Relaxed structures from a DFT study of interstitial N in BAs (F-43m)

They can include metastable forms and reference structures, such as a clean host or a free molecule. Learned potentials proposed many of the starting structures, and made any amorphous part.

A periodic cell (As27B27N, charge -1), relaxed in r2SCAN with forces of up to 0.23 eV/Å left:
55
Lattice="-7.1767 0 7.1767 0 7.1767 7.1767 -7.1767 7.1767 0" pbc="T T T"
B -2.318 2.343 0.158
B -4.831 4.855 0.151
B -4.787 2.387 2.4
B -4.795 7.196 2.408
B -7.157 9.559 2.409
As -3.589 3.587 3.583
As -6.002 5.98 3.578
As -8.373 8.35 3.578
B -2.386 2.384 4.769
B -4.792 4.789 4.769
B -7.267 7.087 4.796
As -5.986 8.362 5.843
As -8.495 5.858 5.907
As -3.591 5.995 5.946
As -8.355 10.76 5.946
As -5.994 3.586 5.953
As -10.767 8.36 5.953
As -3.911 10.438 6.582
B -4.788 2.389 7.149
B -7.211 4.773 7.142
B -2.384 4.79 7.132
B -9.581 7.143 7.143
B -4.794 7.21 7.122
B -7.14 9.555 7.121
As -5.997 6.009 8.277
As -8.342 8.354 8.277
As -10.758 10.77 8.321
As -8.369 13.159 8.34
As -8.333 3.588 8.41
As -10.764 6.018 8.409
As -3.575 8.322 8.407
As -13.157 8.374 8.356
As -6.026 10.776 8.404
B -4.811 4.835 9.469
B -7.175 7.177 9.527
B -9.516 9.54 9.469
B -7.171 11.967 9.548
B -9.56 4.793 9.583
B -2.384 7.177 9.551
As -10.72 8.371 10.681
As -13.154 10.807 10.682
As -8.332 10.754 10.654
As -10.776 13.197 10.657
As -8.357 5.995 10.757
As -5.993 8.36 10.75
B -11.637 9.888 11.671
B -9.665 11.864 11.726
B -9.571 7.201 11.941
B -4.772 7.159 11.932
B -7.196 9.581 11.932
B -14.327 11.958 11.94
N -10.64 10.867 12.072
As -13.125 13.135 13.149
As -8.394 8.406 13.151
B -7.172 7.181 14.325
